* B1 indium monophosphide, under biaxial strain of +0.5% in the (110) plane: HSE06 V/N 20.7 Å³ per atom [experimental value: unstrained InP (F-43m): volume 25.27 Å³/atom (diffraction)]
* Mg3Zn3S2TeSe3 (Cm): HSE06 V/N 24.5 Å³ per atom
* Sc3AlN4 (I4/mmm), under biaxial strain of +1% in the (001) plane: HSE06 V/N 10.8 Å³ per atom
* PbLaLiSeTe2 (Cmcm): r2SCAN V/N 30.4 Å³ per atom
* BaSrZrPdO6 (F-43m): mBEEF V/N 13.4 Å³ per atom
* BiSb3Te6 (Cm): PET-OMAD-S+D3(BJ) (machine-learned potential) V/N 30.6 Å³ per atom
* LiLa2CuO2S2 (P-4m2), -0.8% biaxial strain in the (100) plane: PBEsol V/N 16.3 Å³ per atom
* LiScNiSi (F-43m), under biaxial strain of -1.2% in the (001) plane: PET-OMat-S (machine-learned potential) V/N 13.1 Å³ per atom